DFT results

According to DFT (LDA), FeZn13 (C2/m) (-2% biaxial strain in the (001) plane) has a magnetic moment of 0.00 μB/atom.

According to DFT-PBEsol, ZnCdO2 (R3m) (remark: doubtful: it includes the strain energy of another functional's geometry) has a ΔEf of -1.17 eV per atom.

According to DFT (LDA), Cu2NCl (C2) has a V/N of 13.5 Å3/atom.

Experiment gives MnAl (τ, P4/mmm) an ordered moment of 1.94 μB (for Mn). At the PBE+SOC level, manganese aluminum (Pm-3m) shows a density of states N(E) averaged over approximately EF ± 0.2 eV of 1.002 states/eV per atom, a mean Fermi velocity ⟨vF⟩ of 2.586 10⁵ m/s and a highest spin moment of any atom of 1.814 μB.

Measurements on Ti (P63/mmc) at ambient pressure find a volume of 17.66 Å³/atom (diffraction). At the MEAM (force field) level, fcc titanium (at a pressure of 2 GPa) shows a V/N of 17.3 Å3/atom.

According to DFT-PBE, AlGaIn2O6 (P-6m2) ((0001)-plane biaxial strain: -3%) has a cell length a of 3.229 Å, a c of 12.44 Å, a volumetric mass density of 6.243 g/cc, an average nearest-neighbor distance of 1.971 Å, a shortest O nearest-neighbour distance of 1.864 Å and a longest O–X distance (X = first-shell neighbor) of 2.184 Å.

At the DFT-PBEsol level, hcp nickel ([1-100] axis strained uniaxially by +0.8%) shows a strain averaged over the two transverse directions of -0.232 %.

In experiments on SnS2 (P-3m1), the band gap is 2.2 eV (298 K, direct). At the DFT-HSE06 level, 2H-tin(IV) sulfide (P-3m1) shows a theoretical band gap of 2.09 eV.

At the DFT-PBEsol level, Pt2Ni2GeSi3 (Pm) (-0.8% biaxial strain in the (001) plane) shows a density of states N(E) averaged over approximately EF ± 0.2 eV of 0.350 states/eV per atom, a strain energy of 1.617 meV/atom and an average in-plane stress (tensile positive) of -2.267 GPa.

At the DFT (LDA) level, AuFe2Mn (Pmm2) (remark: not the ground state) shows a density of states N(E) averaged over approximately EF ± 0.2 eV of 0.970 states/eV per atom, a mean Fermi velocity ⟨vF⟩ of 2.570 10⁵ m/s, a spin polarization near EF of -43.88 % and a highest spin moment of any atom of 3.409 μB.

At the MACE-MPA-0 (machine-learned potential) level, MgCdZnO3 (P3m1) shows a V/N of 13.8 Å3/atom.

According to DFT-PBEsol, SrLaAlO4 (I4mm) has a lowest optical phonon frequency at Γ (imaginary shown as negative) of 119.1 cm^-1.